cubic NaBaHgBi (F$\bar{4}$3m) was studied in SCAN0, where its theoretical band gap equals 1.76 eV.
monoclinic Al$_{2}$Ti$_{2}$O$_{7}$ (C2/c) (at 12 GPa) was studied in HSE, where its theoretical band gap equals 4.61 eV.
Within GGA-PBEsol, monoclinic Al$_{5}$N$_{2}$Sb$_{3}$ (Cm) (at the lattice parameters of Ga$_{5}$N$_{2}$Sb$_{3}$) is found to have a density of states within about 0.2 eV of the Fermi level of 0.159 states/eV per atom.
monoclinic Sr$_{2}$YScPd$_{4}$Zn$_{4}$ (C2/m) was studied in PET-OMat-S (machine-learned potential) (remark: without LO-TO splitting), where its highest zone-center phonon frequency equals 199 cm⁻¹.
orthorhombic ordered Sb$_{2}$Se$_{0.5}$Te$_{2.5}$ (Imm2) (at 4.5 GPa) was studied in HSE, where its density of states within about 0.2 eV of the Fermi level equals 0.523 states/eV per atom.
trigonal Pb$_{2}$BeCd$_{3}$Se$_{6}$ (P3m1) was studied in GGA-PBEsol, where its formation energy equals -0.41 eV per atom.
Within r²SCAN, monoclinic Y$_{8}$ON (C2) (ε$_{biax}$ = +1.5% in the (010) plane) is found to have a theoretical band gap of 0.00 eV.
orthorhombic Ti$_{2}$ZnGa$_{3}$ (Cmmm) was studied in GGA-PBEsol, where its bulk modulus equals 121 GPa.
monoclinic C$_{2}$H$_{6}$Se$_{6}$ (P2$_{1}$/c) (at 2 GPa) was studied in r2SCAN+D3(BJ), where its lattice constant a equals 8.261 Å, its lattice constant b equals 3.886 Å, its lattice constant c equals 14.63 Å, its density equals 3.751 g/cm³, its mean distance to the nearest neighbour equals 1.526 Å and its shortest distance from C to its first shell of neighbours equals 1.442 Å.
tetragonal Zr$_{2}$MnIn (P4/mmm) was studied in LDA (remark: doubtful: it includes the strain energy of another functional's geometry), where its formation energy equals -0.22 eV per atom.
Within r²SCAN, wurtzite MgTe (-3% strain applied along the [11$\bar{2}$0] axis) is found to have a mean electron effective mass of 0.19 electron masses.
CIN (R3m) (at 2 GPa) was studied in HSE06+D3, where its lattice constant a equals 6.408 Å, its lattice constant c equals 5.780 Å, its density equals 3.707 g/cm³, its mean distance to the nearest neighbour equals 1.437 Å, its shortest distance from I to its first shell of neighbours equals 1.998 Å and its longest distance from I to its first shell of neighbours equals 1.998 Å. In experiments on CIN (hexagonal, R3m) at ambient pressure, a = 6.87, c = 6.02 Å.
rhombohedral NaZn$_{4}$As$_{3}$ (R$\bar{3}$m) was studied in HSE, where its volume equals 20.6 Å³ per atom. Experimentally, it has a volume of 20.61 Å³/atom (200 K, diffraction).
tetragonal VCr$_{2}$CoRh$_{4}$ (I4/mmm) (at 6 GPa) was studied in SOGGA11, where its density of states within about 0.2 eV of the Fermi level equals 1.169 states/eV per atom, its spin polarisation near the Fermi level equals 28.11 % and its largest spin moment on one atom equals 0.870 μB.
Within r²SCAN, tetragonal CdZnGeSe$_{4}$ (I$\bar{4}$) (ε$_{biax}$ = -4.5% in the (001) plane) is found to have an energy relative to the unstrained cell of 28.89 meV/atom and a mean in-plane stress, positive in tension of -4.218 GPa.
Within HSE06+D3, triclinic C$_{14}$H$_{12}$Cl$_{6}$Si$_{2}$ (P$\bar{1}$) is found to have a theoretical band gap of 5.22 eV.
Within PET-MAD-S 1.6 (machine-learned potential), Ba2CaMgCd2N2As2 (Cm) is found to have a volume of 22.0 Å³ per atom.
Li2USe3 (C2/m) was studied in SevenNet-0 (machine-learned potential), where its bulk modulus equals 37 GPa.
Within r²SCAN, IrNi3 (C2/m) is found to have a theoretical band gap of 0.00 eV.
tetragonal ordered Sn$_{0.25}$Si$_{0.75}$ (P$\bar{4}$m2) was studied in r²SCAN, where its formation energy equals 0.13 eV per atom.
CaMgAg2Au3 (C2) was studied in r²SCAN, where its lattice constant a equals 5.391 Å, its lattice constant b equals 10.08 Å, its lattice constant c equals 5.632 Å, its density equals 10.59 g/cm³, its mean distance to the nearest neighbour equals 2.807 Å and its β of the conventional cell equals 116.8 °.
Within r²SCAN, Ra2Sr2SiGe (P-4m2) is found to have a shear modulus (Hill average) of 11.27 GPa, a Young's modulus (Hill average) of 29.23 GPa, an elastic constant C11 of 38.62 GPa, an elastic constant C12 of 24.80 GPa and an elastic constant C13 of 8.96 GPa.
Within HISS, NiPtTe10 (C2/m) is found to have a density of states within about 0.4 eV of the Fermi level of 0.272 states/eV per atom.
Within HISS, Ag3Mn3VS8 (R-3m) (+0.75% biaxial strain in the (0001) plane) is found to have a volume of 19.0 Å³ per atom.
Within vdW-DF2, hexagonal Sc$_{3}$Zr$_{3}$MnSb$_{2}$ (P$\bar{6}$2m) (at 3 GPa) (remark: doubtful: the result may owe much to the strain of another method's geometry) is found to have a largest spin moment on one atom of 0.001 μB.
B2 RhAl (Pm$\bar{3}$m) was studied in TPSS, where its volume equals 13.3 Å³ per atom.
tetragonal ordered AlSb$_{0.5}$P$_{0.5}$ (I$\bar{4}$2d) was studied in DD-PBE0, where its theoretical band gap equals 1.22 eV.
Within LDA, TlAlPo2 (I4/mcm) (+3% biaxial strain in the (001) plane) is found to have an energy relative to the unstrained cell of 8.956 meV/atom and a mean in-plane stress, positive in tension of 1.474 GPa.
Within r²SCAN, Hf3Mo2C3N2 (I4/mmm) is found to have a volume of 11.4 Å³ per atom.
Ti4RhCo3 (P4/mmm) was studied in WC (remark: doubtful: it includes the strain energy of another functional's geometry), where its formation energy equals -0.49 eV per atom.
rhombohedral LaZnGeI (R$\bar{3}$m) (ε$_{biax}$ = +1.2% in the (0001) plane) was studied in vdW-DF-C09, where its theoretical band gap equals 0.59 eV.
Al2SSeTe (P1) (P1 order with 62% unlike pairs) was studied in PET-OMat-S (machine-learned potential), where its shear modulus (Hill average) equals 17.15 GPa, its Young's modulus (Hill average) equals 41.91 GPa, its highest zone-centre vibration of the computed cell equals 413.0 cm⁻¹, its energy relative to the Cm order equals -10.89 meV/atom, its Poisson's ratio (Hill average) equals 0.222 and its longitudinal speed of sound in a polycrystal equals 3.683 km/s.